First-principles data

## lanthanum diantimonide(110) slab in Cmce, 4.5 Å thick
PBE results
surface energy per unit area: 0.40 J m-2

## iron diarsenide(010) slab in Pnnm, 12.0 Å thick
PET-OMat-S (machine-learned potential) results
surface energy per unit area: 1.13 J m-2

## TiNbGe2 in Cmmm, (100) surface, 3.6 Å film
PBEsol results
DOS near E_F (about ±0.2 eV): 1.394 states/eV per atom

## tungsten sulfoselenide in P-3m1, two-dimensional (2D) nanosheet, 3 monolayers
HSE06@PBE results
remark: doubtful
valence band maximum below the vacuum level: 4.65 eV

## ordered PbSe0.5Te0.5(11-20) slab in R-3m, 4.4 Å thick
HSE06 results
theoretical lowest direct band-gap energy E_dir: 1.927 eV
expt.: bulk PbSe0.5Te0.5 (alloy, Fm-3m): band gap = 0.3 eV (300 K, optical gap)

## O6 S1 Te1 in R-3, neutral V_Te center, 32 atoms/cell
PBEsol results
net μ_spin per cell: 6.001 Bohr magnetons
largest on-site spin moment: 0.529 Bohr magnetons

## CaHfS3 in R32
PBE results
volume: 23.7 Å³ per atom

## NiFe in R-3m, (11-20) surface, 8.7 Å film
PBEsol results
net spin moment: 1.68 μB per atom